## theta-Al2O3 (100) surface in C2/m, monoclinic, 5.8 Å slab
HSE06@PBE results
calculated smallest direct gap: 6.221 eV
experiment: bulk Al2O3 (sapphire, R-3c): band gap 8.86 eV (perpendicular orientation)

## Sb2S3 in R-3m, rhombohedral, free-standing 2D crystal, 2-layer slab
r2SCAN+D4 results
calculated smallest direct gap: 0.785 eV
experiment: bulk Sb2S3 (Pnma): smallest direct gap 1.72 eV (single crystal, optical absorption)

## SnSSe in Cm, monoclinic
HSE06@PBE results
calculated smallest direct gap: 1.388 eV

## CdMgSSe in R3m, (11-20) surface, 8.4 Å film
LAK results
calculated smallest direct gap: 2.830 eV

## Bi2O3 in R-3c
HSE06@PBE results
calculated smallest direct gap: 3.632 eV
experiment: Bi2O3 (β, tetragonal, P-421c): band gap 2.58 eV

## In2AlSb3 (100) surface in I-4m2, tetragonal, 9.2 Å slab
DFT-PBE results
calculated smallest direct gap: 0.796 eV

## MgSn3O4 in Amm2, orthorhombic, free-standing 2D crystal, 1-layer-thick film
RPBE+D3 results
calculated smallest direct gap: 2.742 eV

## KYS2 in R-3m, rhombohedral
HSE06@PBE results
calculated smallest direct gap: 4.177 eV

## Be3Zn3S4Se2 (010) surface in Cm, monoclinic, 16.8 Å slab
DFT-PBE results
calculated smallest direct gap: 2.884 eV

## wurtzite ZnS
WC results
calculated smallest direct gap: 1.905 eV
experiment: band gap 3.91 eV (2H, 2 K, gap at Gamma)

## CuPt-ordered InAlP2 in R3m, (11-20) surface, 4.0 Å film
DFT-HSE06 results
calculated smallest direct gap: 2.933 eV
experiment: In0.5Al0.5P (zincblende random alloy, F-43m): smallest direct gap 2.6 eV (film, low-temperature optical absorption)

## Mg2Si, thin (110)-oriented layer, roughly 11 angstroms thick
DFT-HSE06 results
calculated smallest direct gap: 0.863 eV

## SnGeBi4Te8 in C2/m, monoclinic, free-standing 2D crystal, 1-layer-thick film
GLLB-SC results
calculated smallest direct gap: 1.569 eV

## TiO2 in P6222, hexagonal
DFT-r2SCAN results
calculated smallest direct gap: 3.974 eV
experiment: TiO2 (anatase, I41/amd): smallest direct gap 3.98 eV (experiment quoted from earlier work)

## Ca2PbO4 (010) surface in Pbam, orthorhombic, 19.8 Å slab
DFT-PBE results
calculated smallest direct gap: 1.697 eV

## InGaZnO4 (11-20) surface in R3m, rhombohedral, 8.4 Å slab
PBE0+D4 results
remark: doubtful: the cell's symmetry or starting geometry may have kept it from a lower structure
calculated smallest direct gap: 3.717 eV
experiment: bulk InGaZnO4 (R-3m): band gap 3.27 eV (powder, optical gap)

## BN in P-6m2, hexagonal, free-standing 2D crystal, 3-layer slab
HSE06@PBE results
calculated smallest direct gap: 5.927 eV
experiment: BN (hexagonal (h-BN), P63/mmc): smallest direct gap 6.4 eV (film, 300 K, photocurrent spectroscopy)

## In5GaSe6 in Cm, monoclinic, free-standing 2D crystal, 2-layer slab
HSE06@PBE results
calculated smallest direct gap: 1.707 eV

## InGaO3 in R-3, rhombohedral
DFT-PBEsol results
calculated smallest direct gap: 1.920 eV
experiment: InGaO3 (β-Ga2O3 type, C2/m): band gap 3.3 eV (approximate)

## Zn2SSe in R3m, (11-20) surface, 3.9 Å film
GLLB-SC results
calculated smallest direct gap: 4.617 eV

## In2AlP3 (010) surface in Imm2, orthorhombic, 12.2 Å slab
HSE06@PBE results
calculated smallest direct gap: 2.296 eV

## KScO2 (11-20) surface in R-3m, rhombohedral, 4.8 Å slab
DFT (LDA) results
calculated smallest direct gap: 2.260 eV

## stishovite (SiO2) in P42/mnm, tetragonal, (110) surface, 9.0 Å slab
DFT-PBE results
calculated smallest direct gap: 3.539 eV
experiment: bulk SiO2 (P42/mnm): optical gap 8.75 eV (single crystal, 290 K, optical absorption threshold)

## InGa5Te6 in Cm, sheet, 2 layers
PBE0@PBE results
calculated smallest direct gap: 2.487 eV